First-principles data

According to r2SCAN+rVV10, GeNiPdZr [No. 216] has a volume per atom of 15.2 Å^3/atom. At the DFT (PBEsol) level, F₆PRb [No. 12] shows a volume per atom of 16.1 Å^3/atom. According to DFT (r2SCAN), IKO₃ [No. 31] has a volume per atom of 17.8 Å^3/atom. Experiment gives IKO3 (P1) a volume of 17.78 Å³/atom (diffraction). According to HSE06+D3(BJ), Ba₂GeI₆ [No. 166] has a volume per atom of 43.1 Å^3/atom. At the r2SCAN+SOC level, Ag₂AsBiO₆ [No. 5] (+1.2% uniaxial strain along [100]) shows a volume per atom of 13.8 Å^3/atom. According to OFR2, Mo₃Ti [No. 123] has a volume per atom of 15.4 Å^3/atom. According to DFT (PBEsol), AlAs₂Ga₄P₃ [No. 44] has a volume per atom of 21.2 Å^3/atom. At the r2SCAN+rVV10 level, MoS₃Se₅W₃ [No. 156] (at 1.5 GPa) shows a volume per atom of 19.1 Å^3/atom. According to DFT (r2SCAN), C₂HfV₂ [No. 166] has a volume per atom of 11.6 Å^3/atom. According to PET-OMat-S+D3(BJ) (machine-learned potential), Au3NbSe2STe [Cm] has a volume per atom of 26.9 Å^3/atom. According to rVV10, Hf₄S₆Se₄Ti [No. 156] has a volume per atom of 23.3 Å^3/atom. At the DFT (r2SCAN) level, Al₂Ga₄N₄PSb [No. 8] (+1.5% biaxial strain in the (100) plane) shows a volume per atom of 15.0 Å^3/atom.